First-principles data

formula  space group  case  theory  remark  result  expt.
AlGa2Te3  C2/m, no. 12  -  r²SCAN with spin-orbit coupling  -  signed inversion gap at the r2SCAN level (positive if normal, negative if inverted) 1.74 eV  -
GaScO3  R-3, no. 148  -  Boltzmann equation in the hybrid HSE06  -  wave-like tunneling fraction of κ_L at 300 K from the Boltzmann transport equation with HSE06 5.36 %; ratio of maximum to minimum directional lattice thermal conductivity at 300 K from the Boltzmann transport equation with HSE06 1.03; HSE06 lattice thermal conductivity along the least conductive direction at 300 K 10.5 W/m-K; mode-averaged relative phonon linewidth ⟨Γ/ω⟩ (HSE06 + BTE, 300 K) 2.18 %; mean phonon thermal conductivity at 300 K from Boltzmann transport with the HSE06 hybrid functional 10.72 W/m-K  -
Cu2MnSiS4  I-4  -  r²SCAN  -  compression modulus 81 GPa  -
cubic potassium hexahydridosilicate  Fm-3m, no. 225  -  HSE06 with spin-orbit coupling  -  calculated energy band gap 3.1 eV  -
BiThSb  P4/nmm, no. 129  -  vdW-DF-cx  -  cell volume per atom 30 Å³ per atom  -
Ru2CaGe2  I4/mmm, no. 139  -  r²SCAN  -  mass per unit volume 7.13 g/cm3; E_hull (compound itself excluded from the hull) -78 meV/atom; atomization energy per atom 5.05 eV atom⁻¹; DOS(E_F) 0.38 per eV per atom  -
Zr3N4 (zirconium(IV) nitride)  Pnma, no. 62  -  r²SCAN with independent particles and HSE06's gap, where absorption reaches 1 per μm  -  optical absorption edge taken at α = 1 μm⁻¹ 2.18 eV  -
AgIn3P2Te2  P-4m2  temperature: 300  GGA-PBEsol  -  relative contribution of four-phonon processes to the scattering of heat-carrying modes at 300 K, from the Boltzmann transport equation with the PBEsol functional 27.1 %; PBEsol BTE phonon MFP at 50% thermal conductivity accumulation at 300 K 21.5 nm  -
Al2GaP3  Cc, no. 9  -  r²SCAN  -  r2SCAN-BTE phonon thermal conductivity at 300 K, maximised over all directions 40.10 W/m-K; lattice thermal conductivity enhancement on isotopic purification at 300 K (r2SCAN) 2.2 %  -
LiAgGa2Te4  I-4  -  a model fitted to full electron-phonon transport (PBEsol, on bands fitted to HSE06's, with spin-orbit coupling)  -  optimized power factor S²σ for electron doping (directional mean, model calibrated on full matrix elements) 9.3 μW/(cm K²)  -
CdCuAgSiTe4  I-4, no. 82  temperature: 600, bands: hse06, carriers: electrons, doping: 19  perturbation theory (r²SCAN)  -  electronic contribution to the dielectric constant as entered in AMSET 9.9  -
Ta3ZrN4  Pm-3m, no. 221  -  GGA-PBEsol  -  calculated energy band gap 0.0 eV  -
CuCd2InS4  I-42m  -  Boltzmann equation in r²SCAN  -  off-diagonal fraction κ_OD/κ_L at 300 K (BTE, r2SCAN) 1.67 %; ratio of κ_L in the most conductive direction to that in the least conductive at 300 K (Boltzmann transport, r²SCAN) 1.01; lattice contribution to the thermal conductivity along the least conducting axis at 300 K, calculated by solving the BTE with the r²SCAN functional 7.77 W/m-K; average frequency-normalised phonon linewidth at 300 K (Boltzmann transport, r2SCAN) 1.90 %; direction-averaged lattice contribution to the thermal conductivity at 300 K from Boltzmann transport theory at the r2SCAN level 7.84 W/m-K; r²SCAN κ_l,avg at T = 300 K and grain size d = 20 nm 1.69 W/m-K  -
layered perovskite Sr2RuO4  I4/mmm  -  r²SCAN, from the Fermi surface  -  ⟨ω_p⟩ 2.50 eV  plasma energy = 3.4 eV (in the basal plane, the total of two Drude terms, at 290 K, by reflectivity and ellipsometry, on a single crystal)
Er5As4Se  Immm, no. 71  -  r²SCAN  -  E_form -1.9 eV atom⁻¹  -
SrCeO3  Pnma  -  a photodiode's simulation (drift-diffusion, with HSE06's gap and AMSET on r²SCAN's bands)  -  photodiode f_3dB 0.41 GHz; bandwidth-efficiency product 0.41 GHz; photodiode saturation current density 84.5 A/cm²; QE at 248 nm 100 %  -
Co2Si-type distrontium germanide  -  -  harmonic phonons in HSE06 (as a correction to r²SCAN's)  -  HSE06 rms displacement of Ge along one axis at 298 K 0.1191 Å; germanium phonon band centre (HSE06 hybrid functional) 111 cm^-1  -
Cd6Mg5  Cmmm, no. 65  (041) slab  r²SCAN  -  E_surf 0.6 J/m2  -
ZnErRbSe3  Cmcm, no. 63  (130) slab  r²SCAN  -  E_surf 0.3 J/m2  -
ZrHf4C4  I4/m, no. 87  (310) slab  r²SCAN  -  work function Φ 3.5 eV  -
Sn6CsTe8  P-3, no. 147  (11-21) slab  r²SCAN+rVV10  -  work function Φ 4.3 eV  -
MnB2O4  P21/c, no. 14  temperature: 300  Boltzmann equation in the hybrid HSE06  without scattering by spins  mean phonon thermal conductivity at 300 K from Boltzmann transport with the HSE06 hybrid functional 3.07 W/m-K; HSE06-BTE phonon thermal conductivity at 300 K, minimised over all directions 2.83 W/m-K; ratio of maximum to minimum directional lattice thermal conductivity at 300 K from the Boltzmann transport equation with HSE06 1.20  -
Al7InN8  Cm, no. 8  -  r²SCANh  -  net magnetization 0.0 μB per atom  -
Hf5MnZn4  P4/mmm  -  r²SCAN  -  compression modulus 133 GPa  -